Calculated properties

Task: estimate the DFT (LDA) result for MoRuSi (F4̄3m).
Answer: elastic stiffness coefficient c44 102.5 GPa, Poisson's ratio νH in the Hill approximation 0.344, vL (polycrystal) 6.600 km/s, transverse sound velocity vt of the polycrystalline aggregate 3.214 km/s and Debye temperature from elastic wave velocities 430.4 K

Q: What does PET-OMat-S (machine-learned potential) give for hexagonal nickel selenide (P6₃/mmc)?
A: The elastic stiffness coefficient c44 is 23.45 GPa, the Poisson's ratio νH in the Hill approximation is 0.385, the vL (polycrystal) is 4.445 km/s, the transverse sound velocity vt of the polycrystalline aggregate is 1.920 km/s and the Debye temperature from elastic wave velocities is 259.6 K.

Task: estimate the DFT-PBE result for MgO (Fm-3m) (at 1.5 GPa).
Answer: elastic stiffness coefficient c44 145.2 GPa, Poisson's ratio νH in the Hill approximation 0.190, vL (polycrystal) 9.583 km/s, transverse sound velocity vt of the polycrystalline aggregate 5.926 km/s and Debye temperature from elastic wave velocities 919.7 K
Experiment gives MgO (Fm-3m) at ambient pressure a C44 of 155.8 GPa (single crystal, 300 K), a Poisson's ratio of 0.18 (298 K) and a Debye temperature of 940 K (from elastic constants, low-temperature limit). Experiment gives MgO (periclase, Fm-3m) at ambient pressure a longitudinal speed of sound of 9.68 km/s. Experiment gives MgO (rock salt, Fm-3m) at ambient pressure a transverse speed of sound of 6.05 km/s (polycrystal).

Task: estimate the PET-OMat-S (machine-learned potential) result for Ta2VN3 (P-6m2).
Answer: elastic stiffness coefficient c44 178.2 GPa, Poisson's ratio νH in the Hill approximation 0.229, vL (polycrystal) 7.053 km/s, transverse sound velocity vt of the polycrystalline aggregate 4.182 km/s and Debye temperature from elastic wave velocities 635.1 K

Task: estimate the MACE-MPA-0 (machine-learned potential) result for BPSe₄ (I4̄).
Answer: elastic stiffness coefficient c44 19.56 GPa, Poisson's ratio νH in the Hill approximation 0.291, vL (polycrystal) 3.356 km/s, transverse sound velocity vt of the polycrystalline aggregate 1.821 km/s and Debye temperature from elastic wave velocities 207.3 K

Q: What does DFT-PBEsol give for MgTi₃B₈ (P6/mmm)?
A: The elastic stiffness coefficient c44 is 218.8 GPa, the highest zone-center phonon frequency of the computed cell is 930.1 cm-1, the E_mix (ref. MgB₂ and TiB₂, both P6/mmm) is 40.76 meV atom⁻¹, the Poisson's ratio νH in the Hill approximation is 0.123, the vL (polycrystal) is 11.55 km/s and the transverse sound velocity vt of the polycrystalline aggregate is 7.569 km/s.

Task: estimate the DFT-PBEsol result for Sn2GeSi (P-4m2) (+3.6% biaxial strain in the (001) plane).
Answer: elastic stiffness coefficient c44 42.25 GPa, E(ε) − E(0) 19.05 meV atom⁻¹, ⟨σ∥⟩ (tension positive) 2.962 GPa, Poisson's ratio νH in the Hill approximation 0.215, vL (polycrystal) 4.327 km/s and transverse sound velocity vt of the polycrystalline aggregate 2.607 km/s

Task: estimate the SevenNet-l3i5 (machine-learned potential) result for Hf₂AlNbN₄ (I4̄m2).
Answer: elastic stiffness coefficient c44 50.13 GPa, Poisson's ratio νH in the Hill approximation 0.355, vL (polycrystal) 6.177 km/s, transverse sound velocity vt of the polycrystalline aggregate 2.926 km/s and Debye temperature from elastic wave velocities 440.9 K

Task: estimate the DFT-PBEsol result for beta-brass (CuZn).
Answer: elastic stiffness coefficient c44 100.3 GPa and Poisson's ratio νH in the Hill approximation 0.375
In the lab, it shows a C44 of 82.4 GPa (single crystal) and a Poisson's ratio of 0.356 (298 K, adiabatic, Hill average of single-crystal elastic constants, ultrasonic).

Task: estimate the DFT-PBEsol result for gamma-magnesium silver antimonide (under 1.5 GPa pressure).
Answer: elastic stiffness coefficient c44 36.58 GPa, Poisson's ratio νH in the Hill approximation 0.356, vL (polycrystal) 4.083 km/s, transverse sound velocity vt of the polycrystalline aggregate 1.928 km/s and Debye temperature from elastic wave velocities 230.2 K
When MgAgSb (I-4c2) at ambient pressure is measured, the longitudinal speed of sound is 3.36 km/s and the transverse speed of sound is 1.715 km/s.

Task: estimate the PET-OMAD-S (machine-learned potential) result for rhombohedral silver antimony telluride.
Answer: elastic stiffness coefficient c44 30.61 GPa, Poisson's ratio νH in the Hill approximation 0.323, vL (polycrystal) 3.325 km/s, transverse sound velocity vt of the polycrystalline aggregate 1.701 km/s and Debye temperature from elastic wave velocities 189.2 K
Measurements on AgSbTe2 (alloy, Fm-3m) find a longitudinal speed of sound of 2.758 km/s (97% dense, ultrasonic pulse-echo) and a transverse speed of sound of 1.629 km/s (97% dense, ultrasonic pulse-echo).

Q: What does DFT-PBEsol give for CoCuIn₂ (Fm3̄m)?
A: The elastic stiffness coefficient c44 is 64.86 GPa, the polarization-averaged intraband plasma energy is 5.720 eV, the direction-averaged resistivity scaling figure of merit (ρ0λ) is 8.845 10⁻¹⁶ Ω m², the Poisson's ratio νH in the Hill approximation is 0.366, the vL (polycrystal) is 4.311 km/s and the transverse sound velocity vt of the polycrystalline aggregate is 1.983 km/s.